r²SCAN+rVV10 predicts that a gain peak (mostly the antisymmetric deformation of CH3 bonded to Si; the higher in wavenumber of 2 such) in the infrared difference spectrum (after less before, reacting groups only, field normal to the surface, 20 cm-1 line width) of the step SiMe3(NMe2) → SiMe3* + NMe2* on clean (0001) face of α-phase Al2O3 (1.4 nm² cell) (remark: such values missed their lab check in r2SCAN+rVV10; the product may have lower forms) has a harmonic wavenumber of 1474 cm-1. HISS predicts that an interstitial H atom near the interface of Al2O3 with GaN(0001) (0.8 Å into the GaN from interface 2, the N face, (000-1), of GaN against Al2O3, bonded to 1 N at charge +1, bonded to 3 Al at charge -1, Fermi level at the VBM of GaN, against H2 molecules) (remark: one site in one model; not checked against measurements) has a formation energy (charge +1) of -2.55 eV. RPBE//r²SCAN+rVV10 gives the reaction AlI2* + F* + HI(g) → AlI3* + HF(g) at a top Al atom (originally bonded to 5 F) on α-AlF3(01-12) at the pentacoordinated surface site (1.92 nm² cell) (remark: not checked against measurements; a state may be metastable) a reaction energy of the ligand's uptake of 0.59 eV. rev-vdW-DF2 predicts that cubic Sc2O3 (Ia-3) has a volume of 12 Å³ per atom. In the lab, Sc2O3 (Ia-3) shows a volume of 11.89 Å³/atom (296 K, diffraction).